Simulation summary

According to PBEsol, neutral tin on the titanium site (SnTi) in ScTiSnN [P-3m1, trigonal] (32-atom cell) has an electronic density of states near the Fermi level (within about 0.4 eV) of 0.463 states/eV per atom. At the r²SCAN level, a neutral gallium vacancy (VGa) (next to 3 N) in Ga3Al5N4P4 [Pm, monoclinic] (32-atom cell) shows a maximum host-atom displacement of 0.658 angstrom. According to PBEsol, a neutral ruthenium vacancy (VRu) (site 1 of 2) in Ru3CoRh2Al6 [Cmmm, orthorhombic] (36-atom cell) has an electronic density of states near the Fermi level (within about 0.4 eV) of 0.474 states/eV per atom. At the HSE06 level, a neutral hafnium interstitial (Hf_i) in Hf2Mo2C3 [P-1, triclinic] (35-atom cell) shows an electronic density of states near the Fermi level (within about 0.4 eV) of 0.305 states/eV per atom. At the PBEsol level, Sr2IrAuIn4 [Amm2, orthorhombic] shows a Debye temperature from elastic wave velocities of 206.2 K. At the r²SCAN level, a two-dimensional crystal of NbMoS3Se [Pm, monoclinic] (1 layer) shows an electronic density of states near the Fermi level (within about 0.2 eV) of 0.529 states/eV per atom. According to MACE-MPA-0 (machine-learned potential), CaNi4Si2 [P42/mnm] has a VRH shear modulus G of 60.36 GPa, a Hill-averaged Young's modulus of 156.3 GPa, a stiffness matrix element C11 of 169.0 GPa, a stiffness matrix element C12 of 95.43 GPa, a stiffness matrix element C13 of 104.0 GPa and a stiffness matrix element C33 of 203.8 GPa. At the PBEsol level, Ga4SnSb2S [Fmm2] shows a formation energy of -0.13 eV atom⁻¹. At the GW (G₀W₀@r²SCAN) level, HfGeSi2O8 [Cmm2, orthorhombic] shows a calculated maximum gap around the Fermi energy of 5.269 eV and a calculated E_gap (HOMO-LUMO) of 5.269 eV. According to r²SCAN+rVV10, the (100) HfTiNiSi2 surface [I-4m2, tetragonal] (3.8 Å film) (remark: doubtful: the gap is so narrow that the bands may be crossed or inverted) has a calculated Eg^dir of 0.168 eV. At the r²SCAN-L level, neutral antimony on the iridium site (SbIr) in LaIrSbO [P4/nmm, tetragonal] (32-atom cell) shows an electronic density of states near the Fermi level (within about 0.4 eV) of 0.300 states/eV per atom. At the r²SCAN+rVV10 level, Ni3C [P6322] shows an electronic density of states near the Fermi level (within about 0.2 eV) of 0.618 states/eV per atom. According to MS-B86bl, a cadmium-for-thallium substitution (CdTl) (site 2 of 2) in LaScTl2Se4 [P2/m, monoclinic] (1 in 8) has a cell spin magnetic moment of 1 μ_B and a maximum local spin moment of 0.248 μ_B. At the WC level, the (110) V2MoMn surface [F-43m, cubic] (4.2 Å film) shows an electronic density of states near the Fermi level (within about 0.2 eV) of 1.208 states/eV per atom. According to HSE06, the (11-20) SrPdTe surface [P-6m2, hexagonal] (9.2 Å film) has an ionization energy of 4.09 eV. At the LDA level, the (11-20) PbSn2S3 surface [P-3m1, trigonal] (8.2 Å film) shows an electron affinity of 3.88 eV. According to PBEsol, a (100)-oriented slab of Ta4WC5 (about 14 Å thick ({211} on the underlying cubic axes)) has a WF of 4.33 eV. At the r²SCAN+D3(BJ) level, the (010) surface of CuGeNO [Pmc21] (13.5 Å film) shows an ionization energy of 5.65 eV. According to Hartree-Fock, Mn substituting for Fe (site 2 of 2) in angelellite (Fe4As2O11) [P-1] (1 in 8) (remark: not the ground state) has a cell spin magnetic moment of 39 μ_B and a maximum local spin moment of 4.544 μ_B. According to r²SCAN, InSnBi [P3m1, trigonal] has an electronic density of states near the Fermi level (within about 0.4 eV) of 0.531 states/eV per atom. According to HSE06, the (100) Sr2ZnWO6 surface [I4/m, tetragonal] (8.3 Å film) has a calculated Eg^dir of 3.848 eV. According to PET-MAD-S 1.6 (machine-learned potential), neutral interstitial carbon (C_i) in Ti10PdSb5 [C2, monoclinic] (32-atom cell, from the pure elements) has an E_form of 0.83 eV. At the vdW-DF2 level, the (110) V5MoFe4 surface [P4/mmm, tetragonal] (8.2 Å film) (remark: doubtful) shows a net magnetization of 0.21 μB/atom. At the r²SCAN level, the (100) IrSn4 surface [P4/nbm, tetragonal] (6.3 Å film) (remark: doubtful) shows an E_surf of 0.59 J/m^2. At the PBEsol level, the (11-20) Rb2RhF6 surface [P-3m1, trigonal] (5.9 Å film) shows an E_surf of 0.30 J/m^2. At the HSE06 level, Y substituting for Sr in SrAuSbSe3 [P21/m] (1 in 4) (remark: doubtful: it includes the strain energy of another functional's geometry) shows a substitution energy E_sub of -0.04 eV. According to HISS, a bromine-for-tellurium substitution (BrTe) in PdTeI [P4_2/mmc, tetragonal] (1 in 8) (remark: doubtful: the cells may differ in a second way, such as a distortion that only some of them made, so their differences needn't come from the stated change) has an electronic density of states near the Fermi level (within about 0.4 eV) of 0.236 states/eV per atom. According to r²SCAN, S substituting for Cl in Fr2TaCl6 [Fm-3m] (1 in 24) has an electronic density of states near the Fermi level (within about 0.4 eV) of 0.724 states/eV per atom. According to optB88-vdW, Ga6PAs2Sb3 [Cm, monoclinic] (remark: doubtful: the k-points may have missed a band edge, or a crossing of bands) has a calculated E_gap (HOMO-LUMO) of 0.067 eV. At the r²SCAN level, a neutral gallium interstitial (Ga_i) in Ca2Au4AgGa3 [P-4m2, tetragonal] (30-atom cell) shows an electronic density of states near the Fermi level (within about 0.4 eV) of 0.367 states/eV per atom. According to AM05, MgZr3Sc3Sn [Pm, monoclinic] has a calculated bandgap of 0.00 eV. At the r²SCAN level, MoP2 [Cmc2_1, orthorhombic] shows a length of lattice vector a of 3.160 angstrom, a b-axis lattice constant of 11.20 angstrom and a cell parameter along the c axis of 5.005 angstrom. In experiments on it, a = 3.145, b = 11.184, c = 4.984 Å (X-ray powder diffraction, on the paper's own axes).